First-principles data

formula  space group  theory  result  experiment
NiSi  Pmmn, orthorhombic  PET-MAD, harmonic (on a structure that the potential relaxed and DFT didn't)  lowest optical phonon at Γ (negative if imaginary) by a learned potential 181 cm⁻¹; highest phonon at Γ without the LO shift by a learned potential 426 cm⁻¹; lowest phonon among the waves that double the cell (negative if imaginary) by a learned potential 45 cm⁻¹; most imaginary phonon (negative, or 0 if there is none) by a learned potential 0 cm⁻¹; top of the phonon spectrum by a learned potential 426 cm⁻¹; mean phonon frequency by a learned potential 247 cm⁻¹  NiSi (Pnma): highest zone-centre phonon = 398 cm⁻¹ (film, Raman scattering at room temperature)
In₂Se₃  C2/m, monoclinic  r²SCAN  magnetic moment 0.0 μB/atom  -
TlAu(SeO₄)₂  C2/m, monoclinic  r²SCAN+rVV10  volume 15 Å³/atom  -
Hg₂WO₄  C2/c, monoclinic  r²SCAN+D4  magnetic moment 0.0 μB/atom  -
Dy₂Pd₄InBi  P4/mmm, tetragonal  r²SCAN  density 11.29 g/cm³; energy above competing phases 91 meV/atom; states at Fermi level 0.38 per eV per atom  -
TlBa2Br3F2  I4/mmm  r²SCAN+rVV10  volume 29 Å³/atom  -
half-Heusler MnNiSb  F4̄3m, cubic  r²SCAN  largest atomic moment 3.88 μB; magnetisation 0.93 T; size of the spin polarisation at Fermi level 56 %; lead of parallel spins over the best other order 162 meV per magnetic atom  ordered moment = 3.85 μB (half-Heusler, for Mn, spin moment only, XMCD sum rules), saturation magnetisation = 0.84 T (cubic, 298 K)
Zr3Ta2Ir3N  P63/mcm  r²SCAN  magnetic moment 0.0 μB/atom  -